Calculated properties

We ran HSEsol on ZrCoP (space group F-43m) and found that its theoretical E_gap is 1.97 eV.
When half-Heusler ScAuSn is calculated with r2SCAN, the theoretical E_gap is 0.23 eV.
Measurements on ZrO2 (P42/nmc) find a band gap of 5.8 eV (tetragonal). When t-ZrO2 is calculated with HSE06@PBE, the theoretical E_gap is 6.09 eV.
We ran HSE06@PBE on CaSnF6 (space group Fm-3m) and found that its theoretical E_gap is 8.04 eV.
Experimentally, unstrained NaCl (NaCl structure, Fm-3m) has a band gap of 8.6 eV. When rock-salt NaCl (space group Fm-3m) (-1.5% biaxial strain in the (001) plane) is calculated with LDA, the theoretical E_gap is 5.27 eV.
Experiment gives unstrained ZrAs (P63/mmc) a band gap of 0 eV (metallic, no gap). We ran WC on TiP-type ZrAs (-1% biaxial strain parallel to (0001)) and found that its theoretical E_gap is 0.00 eV.
We ran PBE0@PBE on CaCd2As2 (space group #164) and found that its theoretical E_gap is 1.64 eV.
When LuCdGe (space group #186) is calculated with PBE, the theoretical E_gap is 0.00 eV.
In the lab, AlH3 (R-3c) at ambient pressure shows an optical gap of 3.72 eV (powder, UV-vis diffuse reflectance absorption edge). When AlH3 (space group #167) (external pressure of 1.5 GPa) is calculated with GW (G₀W₀@PBE), the theoretical E_gap is 4.64 eV.
We ran PBEsol on ordered Ba0.25Sr0.75Te (space group #221) and found that its theoretical E_gap is 1.51 eV.
We ran SCAN on ordered Ge0.25Si0.75 (space group #156) (ε_[0001] = -1%, uniaxial) and found that its theoretical E_gap is 0.56 eV.
Measurements on SiO2 (P42/mnm) find an optical gap of 8.75 eV (single crystal, 290 K, optical absorption threshold). We ran GW (G₀W₀@PBEsol) on rutile-type SiO2 and found that its theoretical E_gap is 8.25 eV.